First-principles data

Q: What does r²SCAN give for tetragonal copper(I) azide [I41/amd, tetragonal]?
A: The net moment is 0.00 μB per atom.

Task: estimate the HSE result for orthorhombic CuSmBaS3 [Cmcm, orthorhombic].
Answer: energy of formation -1.92 eV per atom

Q: What does r²SCAN give for rhombohedral TiLuO3 [R32, rhombohedral]?
A: The energy of formation is -3.41 eV per atom.

Task: estimate the GGA-PBE result for tetragonal dimolybdenum nitride.
Answer: energy of formation -0.27 eV per atom
Experimentally, it has a formation enthalpy of -0.2829 eV/atom (powder, 298 K, combustion calorimetry).

Q: What does r²SCAN give for orthorhombic Ni5LaAs3 [Cmcm, orthorhombic]?
A: The volume is 14.8 Å³ per atom.
As measured, Ni5LaAs3 (Pnma) has a volume of 14.85 Å³/atom (diffraction).

Q: What does GGA-PBE give for cubic Ni6CrAs [Fm-3m, cubic]?
A: The net moment is 0.33 μB per atom.

Task: estimate the r2SCAN+rVV10 result for tetragonal RuAgF6 [P42/mcm, tetragonal].
Answer: density 5.00 g/cm³, energy above competing phases -70 meV/atom and cohesive energy 3.75 eV/atom

Task: estimate the HSE result for trigonal AlBaGeH [P3m1, trigonal].
Answer: calculated least direct gap 1.64 eV

Q: What does HSE give for rhombohedral Cu2Li10BN5 [R-3m, rhombohedral]?
A: The calculated band gap is 1.05 eV.

Task: estimate the r²SCAN result for tetragonal Zr2YSbO4 [P4/mmm, tetragonal].
Answer: energy of formation -3.10 eV per atom

Task: estimate the r²SCAN result for cubic Al3CoGd [Pm-3m, cubic].
Answer: volume 18.1 Å³ per atom

Task: estimate the r2SCAN+rVV10 result for cubic SnCs2GeBr6 [Fm-3m, cubic].
Answer: density 4.36 g/cm³, energy above competing phases 20 meV/atom and cohesive energy 3.09 eV/atom